Experimentally, PtSi (Pnma) at ambient pressure has a volume of 14.79 Å³/atom (diffraction). According to r2SCAN, PtSi [Pm-3m] (at 12 GPa) has a mean atomic volume of 13.5 Å^3/atom.
According to r2SCAN, a sheet of WMoS2Te2 (+1.2% biaxial strain in its plane) has an electron affinity of 4.06 eV.
At the r2SCAN level, ScCuCr<sub>3</sub>O<sub>8</sub> [P6<sub>3</sub>mc, hexagonal] shows a max. atomic spin moment m<sub>s</sub> of 2.450 μ_B.
At the PBE level, a two-dimensional (2D) nanosheet of SnBiSbSe<sub>4</sub> (remark: doubtful) shows an ionization energy of 5.51 eV.
According to PBEsol+D3(BJ), Zn<sub>2</sub>CdTe<sub>3</sub> [Cmc2<sub>1</sub>, orthorhombic] has an electron effective mass of 0.07 m_e.
At the PBE level, RuNi<sub>3</sub>Ge<sub>4</sub> [Pm, monoclinic] (uniaxially strained by +3.6% along [001], zero transverse strain) shows a density of states within about 0.2 eV of the Fermi energy of 0.300 states/eV per atom.
At the PBE level, HfTa<sub>3</sub>Si<sub>4</sub> [Pmm2, orthorhombic] (at 7.5 GPa) shows a unit-cell parameter a of 3.252 Å, a lattice parameter b of 8.044 Å, a unit-cell parameter c of 4.848 Å, a crystallographic density D<sub>x</sub> of 10.92 g/cc, a mean nearest-neighbor separation of 2.651 Å and a minimum first-shell coordination distance d<sub>min</sub> of Hf of 2.699 Å.
According to PBE, Pd<sub>2</sub>LiBi [P4/mmm, tetragonal] (P4/mmm configuration, 33% heteroatomic pairs) has a density of states within about 0.4 eV of the Fermi energy of 0.441 states/eV per atom.
At the PBEsol level, YMn3Nb3Ge6 [P6mm] (+0.8% biaxial strain in the (0001) plane) shows a mean atomic volume of 16.3 Å^3/atom.
At the LAK level, LaYAl2O6 [R32] (-0.5% biaxial strain in the (0001) plane) (remark: doubtful) shows a harmonic average of the effective mass of holes over crystal directions of 1.707 m_e.
At the r2SCAN+D3(BJ) level, VPtSe2Te2 [Pm] shows a theoretical band gap of 0.00 eV.
According to MACE-MPA-0 (machine-learned potential), SrFe<sub>2</sub>ZrO<sub>6</sub> [Imm2, orthorhombic] (remark: without LO-TO splitting) has a top zone-centre optical mode of 583 cm⁻¹.
At the PBE level, HfNb4C5 [R-3m] (+2.4% biaxial strain in the (0001) plane) shows a theoretical band gap of 0.00 eV.
Experimentally, NaCrS2 (R-3m) has a volume of 17.67 Å³/atom (4 K, diffraction). At the PBEsol level, NaCrS2 [P-3m1] shows a mean atomic volume of 17.5 Å^3/atom.
According to PET-OMAD-S (machine-learned potential), a two-dimensional (2D) nanosheet of WSe<sub>2</sub> (+1.5% in-plane uniaxial strain perpendicular to the shortest lattice vector) has an energy difference ΔE with respect to the unstrained lattice of 2.562 meV per atom and a 2D uniaxial stress σ (positive in tension) of 1.677 N/m.
According to HSEsol, Pb<sub>2</sub>MgSeTe<sub>2</sub> [P-3m1, trigonal] (same cell size and shape as Pb<sub>2</sub>CdSeTe<sub>2</sub>) has a theoretical band gap of 0.95 eV.
At the r2SCAN level, TiSeS [P-3m1, trigonal] shows a density of states within about 0.2 eV of the Fermi energy of 0.216 states/eV per atom.
According to PBE, a two-dimensional (2D) nanosheet of SnSe<sub>2</sub> (same cell size and shape as SnS<sub>2</sub>) has a theoretical band gap of 0.59 eV.
At the PET-MAD-S 1.6 (machine-learned potential) level, CuAlMo2Se8 [P2] shows a lowest zone-center optical phonon frequency (negative if imaginary) of -118.2 cm⁻¹.
At the PBE level, Hf2ZrNb2N5 [I4mm] (+1.6% biaxial strain in the (100) plane) shows a mean atomic volume of 11.7 Å^3/atom.
At the PBE level, Y<sub>2</sub>Sc<sub>3</sub>N<sub>5</sub> [R-3m, rhombohedral] (biaxially strained by -3% in the (0001) plane) shows a unit-cell parameter a of 3.210 Å, a unit-cell parameter c of 41.04 Å, a crystallographic density D<sub>x</sub> of 5.205 g/cc, a mean nearest-neighbor separation of 2.294 Å, a minimum first-shell coordination distance d<sub>min</sub> of N of 2.264 Å and a distance from N to its farthest first-shell neighbor of 2.365 Å.
According to TPSS, fluorite-type CoSi2 [Fm-3m] has a density of states within about 0.2 eV of the Fermi energy of 0.336 states/eV per atom and a Fermi velocity averaged over the Fermi surface of 7.578 10⁵ m/s.
According to SevenNet-0 (machine-learned potential), YScAl<sub>2</sub>N<sub>4</sub> [P2/m, monoclinic] (biaxially strained by -0.5% in the (001) plane) has a lowest zone-center optical phonon frequency (negative if imaginary) of 111.6 cm⁻¹.
At the r2SCAN level, Al3NPSb [Cm] shows a mean atomic volume of 18.6 Å^3/atom.
According to rev-vdW-DF2, Mo<sub>4</sub>Se<sub>5</sub>S<sub>3</sub> [Cm, monoclinic] (uniaxial strain ε = -1% along [010]) has a mean atomic volume of 19.5 Å^3/atom.
At the EAM (force field) level, ZrTa<sub>2</sub> [I4/mmm, tetragonal] (uniaxial strain ε = +1.5% along [001]) shows an energy difference ΔE with respect to the unstrained lattice of 1.567 meV per atom and a uniaxial stress σ (positive in tension) of 1.727 GPa.
At the PET-OMat-S (machine-learned potential) level, CuInSTe [I2<sub>1</sub>2<sub>1</sub>2<sub>1</sub>, orthorhombic] (+1.2% shear deformation between [100] and [010]) shows an energy difference ΔE with respect to the unstrained lattice of 0.366 meV per atom and a shear stress of 0.371 GPa.
At the PBEsol level, MnFe<sub>2</sub>Ir<sub>4</sub>Ni<sub>5</sub> [Pmmm, orthorhombic] shows a ΔH<sub>f</sub> of -0.06 eV/atom.
At the PBE level, Mn<sub>3</sub>Sn [I4/mmm, tetragonal] shows a ΔH<sub>f</sub> of 0.04 eV/atom.
As measured, unstrained InTe (tetragonal TlSe-type, I4/mcm) has a band gap of 0.4 eV (77 K, scanning tunnelling spectroscopy). At the HSE06@PBE level, InTe [R3m, rhombohedral] (biaxially strained by +2.4% in the (0001) plane) (remark: doubtful: the step to a band edge, which was taken from another method's bands, may not hold here) shows a theoretical band gap of 0.00 eV.
At the RPBE level, FeSi [P213] (on the lattice of RuSi) shows a density of states within about 0.2 eV of the Fermi energy of 0.870 states/eV per atom, a spin polarization around the Fermi energy of -75.84 % and a max. atomic spin moment m<sub>s</sub> of 1.204 μ_B.
At the MACE-MPA-0 (machine-learned potential) level, BaCaYBiO<sub>6</sub> [F-43m, cubic] (remark: without LO-TO splitting) shows a top zone-centre optical mode of 733 cm⁻¹.